Calculated properties

Crystal & Symmetry & Case & Method & Remark & Result & lab value \\
\hline
ErNiSi3 & Cmmm & - & r2SCAN & - & mass density 6.47 g/cc; formation energy ΔE$_{cp}$ relative to the most competing phases -16 meV/atom; electronic density of states at the Fermi level N(E$_F$) 0.24 per eV per atom & - \\
fluorite-type CoSi2 & Fm-3m & interstitial Ne & r2SCAN & - & E$_b$ of one added Ne atom -5.09 eV; effective volume of one added neon atom 11.2 Å³; total magnetic moment of the cell with one extra Ne atom relative to the pristine cell 0.00 Bohr magnetons & - \\
Nb$_3$NiS$_6$ & P6$_3$22, hexagonal & - & r2SCAN & - & volume per atom 17.4 A^3/atom & volume 17.12 Å³/atom (diffraction) \\
Ti7VN8 & Fm-3m & - & r2SCAN+rVV10 & - & max. atomic moment 1.42 Bohr magnetons; magnetization 0.09 T; abs(P(E$_F$)) 16 %; energy by which FM order is favored over the best competing order 69 meV per magnetic atom & - \\
β-O$_7$Si$_2$Y$_2$ & - & - & HSE06 & - & calculated min. direct gap 6.62 eV; mass density 4.01 g/cc; formation energy ΔE$_{cp}$ relative to the most competing phases -21 meV/atom & density 4.02 g/cm³ (β, theoretical (X-ray) density) \\
As$_2$Cu$_5$O$_{10}$ & P$\bar{1}$, triclinic & - & r2SCAN+U & - & max. atomic moment 0.72 Bohr magnetons; magnetization 0.00 T; energy by which FM order is favored over the best competing order -19 meV per magnetic atom & - \\
BiScSe & P4/nmm, tetragonal & - & r2SCAN & - & volume per atom 25.7 A^3/atom & - \\
Y5Ru2 & C2/c & - & r2SCAN & another defect is cheaper & formation energy of the most stable exchange antisite pair 4.68 eV & - \\